Computed values

According to GGA-PBEsol, monoclinic ordered In₀.₅Ga₀.₅As₀.₂₅P₀.₅Sb₀.₂₅ [P2, monoclinic] (at p = 0.5 GPa) (remark: without LO-TO splitting) has an ω_max(Γ) of 314 1/cm. According to optB88-vdW, cubic ordered Cs₀.₅Rb₀.₅VP₂ [F4̄3m, cubic] (remark: without LO-TO splitting) has an ω_max(Γ) of 517 1/cm. According to GGA-PBEsol, BN [F-43m] (+2.4% uniaxial strain along [001]) has a V/N of 6 Å³/atom. Measurements on unstrained BN (F-43m) find a volume of 5.91 Å³/atom (diffraction). According to r2SCAN meta-GGA, orthorhombic ordered Ta₁.₅Nb₀.₅Rh₂In [Amm2, orthorhombic] (-0.8% (010) biaxial strain) has a distance from Nb to its farthest first-shell neighbor of 3.331 Å and a strain perpendicular to the (010) plane of 0.786 %. According to r²SCAN+D3(BJ)-ATM, monoclinic K₂SnCl₂I₄ [C2/m, monoclinic] has a V/N of 37 Å³/atom. At the r2SCAN meta-GGA level, NiCuAl [Imm2] (on the lattice of PtCuAl) shows an electronic density of states near the Fermi level (within about 0.2 eV) of 0.468 states/eV per atom, an average Fermi velocity of 6.356 10⁵ m/s, a Drude ħω_p (rms average over x, y and z) of 6.532 eV and a directionally averaged resistivity–mean free path product of 8.732 10⁻¹⁶ Ω m². At the OFR2 level, rhombohedral ZrNb₅N₆ [R32, rhombohedral] shows a formation energy from the elements of -1.4 eV per atom. At the GGA-PBEsol level, trigonal KCaBiI₆ [P312, trigonal] (+1.6% (0001) biaxial strain) (remark: without LO-TO splitting) shows an ω_max(Γ) of 175 1/cm. At the r2SCAN meta-GGA level, orthorhombic W₄Si₃C [Fmm2, orthorhombic] shows a V/N of 14 Å³/atom. At the r2SCAN meta-GGA level, Sr2GaO4 [I4/mmm] shows a formation energy from the elements of -2.4 eV per atom. According to PBEsol+SOC, cubic MnF₃ [Pm3̄m, cubic] has a net magnetization of 1.0 μB/atom. According to r2SCAN meta-GGA, Zr2CS MAX phase [P63/mmc] (-1.5% biaxial strain in the (10-10) plane) has a V/N of 15 Å³/atom. In the lab, unstrained Zr2CS (P63/mmc) shows a volume of 15.12 Å³/atom (diffraction).